First-principles data

GdY(PO$_{4}$)$_{2}$ [I$\bar{4}$m2]
functional: r2SCAN
mean linear thermal expansion coefficient at 300 K within the full quasi-harmonic approximation (r2SCAN): 4.2 ×10⁻⁶ K⁻¹
absolute ratio of negative- to positive-Grüneisen mode contributions to thermal expansion at 300 K, calculated with r²SCAN: 14 %
mean linear CTE (300–1000 K) mismatch with 5 × 10⁻⁶/K (r2SCAN): 0.2 ×10⁻⁶ K⁻¹

La6Pd13Cd4 [Im-3m]
functional: r2SCAN
mean linear thermal expansion coefficient at 300 K within the full quasi-harmonic approximation (r2SCAN): 14.7 ×10⁻⁶ K⁻¹
absolute ratio of negative- to positive-Grüneisen mode contributions to thermal expansion at 300 K, calculated with r²SCAN: 0.0 %

rock-salt LaS [Fm$\bar{3}$m]
functional: r2SCAN
mean linear thermal expansion coefficient at 300 K within the full quasi-harmonic approximation (r2SCAN): 10.4 ×10⁻⁶ K⁻¹
absolute ratio of negative- to positive-Grüneisen mode contributions to thermal expansion at 300 K, calculated with r²SCAN: 1 %
expt.: linear thermal expansion coefficient 11.6 10⁻⁶/K (cubic)

MnFeCoSi [F$\bar{4}$3m]
functional: r2SCAN
mean linear thermal expansion coefficient at 300 K within the full quasi-harmonic approximation (r2SCAN): 9.3 ×10⁻⁶ K⁻¹
absolute ratio of negative- to positive-Grüneisen mode contributions to thermal expansion at 300 K, calculated with r²SCAN: 0.0 %

Pr$_{2}$Ni$_{5}$B$_{4}$ [C2/m]
functional: r2SCAN
mean linear thermal expansion coefficient at 300 K within the full quasi-harmonic approximation (r2SCAN): 9.5 ×10⁻⁶ K⁻¹
absolute ratio of negative- to positive-Grüneisen mode contributions to thermal expansion at 300 K, calculated with r²SCAN: 0.0 %

Er$_{3}$NiSi$_{3}$ [C2/m]
functional: r2SCAN
mean linear thermal expansion coefficient at 300 K within the full quasi-harmonic approximation (r2SCAN): 10.7 ×10⁻⁶ K⁻¹
absolute ratio of negative- to positive-Grüneisen mode contributions to thermal expansion at 300 K, calculated with r²SCAN: 0.0 %
mean linear CTE (300–1000 K) mismatch with 8 × 10⁻⁶/K (r2SCAN): 2.9 ×10⁻⁶ K⁻¹

Mg3Pd2AuH3 [P-3m1]
functional: r2SCAN, fully quasi-harmonic
mean linear thermal expansion coefficient at 300 K within the full quasi-harmonic approximation (r2SCAN): 26.7 ×10⁻⁶ K⁻¹

MgRuSb [P4/nmm]
functional: r2SCAN
mean linear thermal expansion coefficient at 300 K within the full quasi-harmonic approximation (r2SCAN): 10.2 ×10⁻⁶ K⁻¹
absolute ratio of negative- to positive-Grüneisen mode contributions to thermal expansion at 300 K, calculated with r²SCAN: 0.0 %

Ba2MgSi2O7 [C2/c]
functional: r2SCAN
mean linear thermal expansion coefficient at 300 K within the full quasi-harmonic approximation (r2SCAN): 9.9 ×10⁻⁶ K⁻¹
absolute ratio of negative- to positive-Grüneisen mode contributions to thermal expansion at 300 K, calculated with r²SCAN: 0.0 %
expt.: linear thermal expansion coefficient 10.3 10⁻⁶/K (303 to 1273 K, high-temperature X-ray powder diffraction)

LiCuIn$_{2}$S$_{4}$ [I$\bar{4}$]
functional: r2SCAN, fully quasi-harmonic
mean linear thermal expansion coefficient at 300 K within the full quasi-harmonic approximation (r2SCAN): 9.5 ×10⁻⁶ K⁻¹

YRhB$_{4}$ [Cmmm]
functional: r2SCAN
mean linear thermal expansion coefficient at 300 K within the full quasi-harmonic approximation (r2SCAN): 6.8 ×10⁻⁶ K⁻¹
r²SCAN percentage of the remaining modes' thermal expansion offset at 300 K by modes that stiffen with increasing volume: 0.0 %

calcite-type AlBO$_{3}$
functional: r2SCAN
mean linear thermal expansion coefficient at 300 K within the full quasi-harmonic approximation (r2SCAN): 5.4 ×10⁻⁶ K⁻¹
r²SCAN percentage of the remaining modes' thermal expansion offset at 300 K by modes that stiffen with increasing volume: 0.0 %

BaB2C6 [Fmm2]
functional: r2SCAN
mean linear thermal expansion coefficient at 300 K within the full quasi-harmonic approximation (r2SCAN): 2.7 ×10⁻⁶ K⁻¹
r²SCAN percentage of the remaining modes' thermal expansion offset at 300 K by modes that stiffen with increasing volume: 33 %

Ho2CrO6 [P21/m]
functional: r2SCAN
mean linear thermal expansion coefficient at 300 K within the full quasi-harmonic approximation (r2SCAN): 7.2 ×10⁻⁶ K⁻¹
absolute ratio of negative- to positive-Grüneisen mode contributions to thermal expansion at 300 K, calculated with r²SCAN: 11 %

PtAlGe [F$\bar{4}$3m]
functional: r2SCAN
mean linear thermal expansion coefficient at 300 K within the full quasi-harmonic approximation (r2SCAN): 9.6 ×10⁻⁶ K⁻¹
absolute ratio of negative- to positive-Grüneisen mode contributions to thermal expansion at 300 K, calculated with r²SCAN: 1 %

PrNi$_{5}$ [P6/mmm]
functional: r2SCAN
mean linear thermal expansion coefficient at 300 K within the full quasi-harmonic approximation (r2SCAN): 11.7 ×10⁻⁶ K⁻¹
absolute ratio of negative- to positive-Grüneisen mode contributions to thermal expansion at 300 K, calculated with r²SCAN: 0.0 %

Th$_{2}$CN [R$\bar{3}$m]
functional: r2SCAN
mean linear thermal expansion coefficient at 300 K within the full quasi-harmonic approximation (r2SCAN): 6.5 ×10⁻⁶ K⁻¹
r²SCAN percentage of the remaining modes' thermal expansion offset at 300 K by modes that stiffen with increasing volume: 0.0 %

Li$_{3}$In [Fm$\bar{3}$m]
functional: r2SCAN
mean linear thermal expansion coefficient at 300 K within the full quasi-harmonic approximation (r2SCAN): 39.0 ×10⁻⁶ K⁻¹
absolute ratio of negative- to positive-Grüneisen mode contributions to thermal expansion at 300 K, calculated with r²SCAN: 0.0 %

ordered TaNiGe$_{0.125}$Si$_{0.875}$ [Pm]
functional: r2SCAN
mean linear thermal expansion coefficient at 300 K within the full quasi-harmonic approximation (r2SCAN): 7.6 ×10⁻⁶ K⁻¹
absolute ratio of negative- to positive-Grüneisen mode contributions to thermal expansion at 300 K, calculated with r²SCAN: 0.0 %
mean linear CTE (300–1000 K) mismatch with 8 × 10⁻⁶/K (r2SCAN): 0.0 ×10⁻⁶ K⁻¹